Computed values

According to r2SCAN, TlSnI3 [Cmcm] has a computed VBM–CBM gap of 1.8 eV.
At the an optimally tuned hybrid (PBE-based, with a spin-orbit correction) level, cubic indium phosphide [F$\bar{4}$3m, cubic] shows a computed E$_{g}$^dir − E$_{g}$ (optimally tuned hybrid) of 0.00 eV.
At the r²SCAN+rVV10 level, H$_{3}$AsO$_{4}$ [P1, triclinic] (without spin polarization) shows an atomic volume of 9 Å^3/atom.
According to PBE, LiSc$_{7}$Mg$_{2}$ [P$\bar{6}$m2, hexagonal] has a maximum local moment m$_{max}$ of 0.24 μB, a J$_{s}$ of 0.11 T, a spin polarization ratio at the Fermi energy (absolute value) of 9 % and an energy of the lowest non-ferromagnetic order relative to the ferromagnetic state of 0.0 meV per magnetic atom.
According to r2SCAN, SrNi5SnP2 [Cmcm] has an atomic volume of 15 Å^3/atom.
At the r2SCAN level, TlU$_{2}$Se$_{6}$ [Immm, orthorhombic] shows an atomic volume of 28 Å^3/atom. Experiment gives it a volume of 26.97 Å³/atom (100 K, diffraction).
At the HSE06 level, ThAsI [R-3m] shows a computed VBM–CBM gap of 1.8 eV.
According to r2SCAN, SrRhAl$_{4}$Si$_{2}$ [P4/mmm, tetragonal] (without spin polarization) has an atomic volume of 18 Å^3/atom.
At the RPBE against the same mixture level, Y2BiAs [R-3m] (compare: mixture) shows a RPBE energy relative to the mixture of competing phases of 26 meV atom⁻¹.
At the r²SCAN+rVV10 level, WSe$_{4}$ [C2/c, monoclinic] shows a net magnetic moment μ of 0.0 Bohr magnetons per atom.
According to r²SCANh, Sr$_{2}$BeH$_{6}$ [Fm$\bar{3}$m, cubic] has an atomic volume of 11 Å^3/atom.
At the r²SCAN+rVV10 level, Ca$_{2}$MgF$_{6}$ [Immm, orthorhombic] shows a formation enthalpy of -4.1 eV atom⁻¹.
At the PBE level, CuSe2S7 [C2] shows an atomic volume of 38 Å^3/atom.
According to PBE, scheelite-type sodium perrhenate has a net magnetic moment μ of 0.0 Bohr magnetons per atom.
According to r2SCAN, ScZr$_{2}$Si$_{2}$ [P4/mbm, tetragonal] has a net magnetic moment μ of 0.2 Bohr magnetons per atom.
At the HSE06 level, BaReO$_{4}$Cl [I$\bar{4}$, tetragonal] shows a computed VBM–CBM gap of 4.9 eV.
At the r²SCANh level, Cu$_{6}$B$_{24}$S$_{13}$ [F23, cubic] shows a computed VBM–CBM gap of 2.4 eV.
At the PBE level, CaFeRh$_{2}$B$_{2}$ [Cmmm, orthorhombic] shows a density of 7.15 g/cc, an E$_{hull}$ (compound itself excluded from the hull) of 66 meV atom⁻¹, a cohesive energy of the solid of 5.59 eV atom⁻¹ and a DOS at E$_{F}$ of 0.34 per eV per atom.
At the HSE06 level, Gd$_{2}$CF$_{2}$ [P$\bar{3}$m1, trigonal] shows a net magnetic moment μ of 0.0 Bohr magnetons per atom.
At the r²SCAN+rVV10 level, S$_{2}$O$_{2}$Cl$_{5}$ [R3, rhombohedral] shows a formation enthalpy of -0.5 eV atom⁻¹.
According to r²SCAN+rVV10, Nb$_{9}$O$_{18}$I$_{10}$ [C2/m, monoclinic] (without spin polarization) has a density of 4.78 g/cc and a cohesive energy of the solid of 5.57 eV atom⁻¹.
According to r2SCAN, chalcopyrite copper gallium diselenide has a reaction energy for release of solid selenium of 0.92 eV per Se atom and a first-stage gravimetric selenium release capacity of 27.1 %.
According to r2SCAN, CsPbBi [C2221] has a density of 6.87 g/cc, an E$_{hull}$ (compound itself excluded from the hull) of -50 meV atom⁻¹ and a cohesive energy of the solid of 2.35 eV atom⁻¹.
At the HSE06 level, ScOBr [Pmmn] shows a computed min. direct gap of 4.90 eV.